Calculated properties

hexagonal Pt2Si (10-10) surface, 11.2 Å slab by vdW-DF2 (remark: doubtful: it includes the strain energy of another functional's geometry) => specific surface energy 0.92 J m-2
Hf3O8Zr (C222) by DFT-PBE => me* 0.65 m0
GeMn6NdSi5 (P6mm) by DFT-PBE => spin polarization near the Fermi level 48.85 %, maximum site-projected spin moment 2.740 μB, ΔE_mix vs. P6/mmm NdMn6Ge6 and P6/mmm NdMn6Si6 -0.954 meV/atom
Br3ClLi4 (Pm-3m) by DFT-PBEsol => mean clamped-ion dielectric constant 3.433, long-wavelength refractive index n∞ averaged over polarisation directions 1.853, Δn (ne − no) 0.000
Cl2ITl3 (11-20) surface (P-6m2), 9.2 Å slab by DFT-PBE => average nearest-neighbor distance 3.074 Å, extent of the slab's atomic coordinates along the surface normal 7.102 Å, shortest nearest-neighbor distance 2.966 Å
MgZnO2 (P3m1), Ga substituting for Zn, 1 in 9 by DFT-PBE => a 3.306 Å, length of lattice vector c 5.224 Å, mean distance between the dopant and its 4 nearest neighbours 1.910 Å, relative variation of the volume per atom 0.828 %
AsClTa (R3m), sheet, thickness of 3 layers by PBE+D3(BJ) => mean density of states in a window of roughly ±0.2 eV centred on EF 0.502 states/eV per atom
Ge3LaRh (100) surface (I4mm), 6.6 Å slab by DFT-PBEsol => theoretical bandgap 0.00 eV [expt.: bulk Ge3LaRh (I4mm): band gap = 0 eV (a metal, no gap)]
Ge3Si3N8 (R-3m), neutral Si vacancy (6-fold site), 28-atom cell by DFT (LDA) (remark: doubtful: the moment doesn't fit the electron count, so bands are partly filled on this k-mesh) => theoretical largest gap near EF 0.998 eV, theoretical electronic gap between occupied and empty levels 0.000 eV
AlGa3Sb4 (P-43m) by PBE+D3 => vt (polycrystal) 2.464 km/s, elastic Debye temperature θD 262.8 K
zinc-blende HfC (F-43m), (110) surface, 10.6 Å film by DFT-PBEsol => theoretical Eg (direct) 0.349 eV
GeI2LaY (R3m), sheet, thickness of 2 layers by DFT (LDA) (remark: doubtful: the gap is so narrow that the bands may be crossed or inverted) => theoretical Eg (direct) 0.248 eV
SiSn (Ama2), neutral hydrogen interstitial, cell size N_atoms = 48 by DFT-r2SCAN => mean density of states in a window of roughly ±0.4 eV centred on EF 0.332 states/eV per atom
HfZrSi2 (Pmc21), (010) surface, 10.5 Å film by DFT-r2SCAN => mean density of states in a window of roughly ±0.2 eV centred on EF 0.585 states/eV per atom
Al2F9Ga (P-3m1) by DFT (LDA) => mean atomic volume 11.9 Å³ per atom
AsIn4N3 (P-43m) by DFT-PBEsol => compression modulus 104 GPa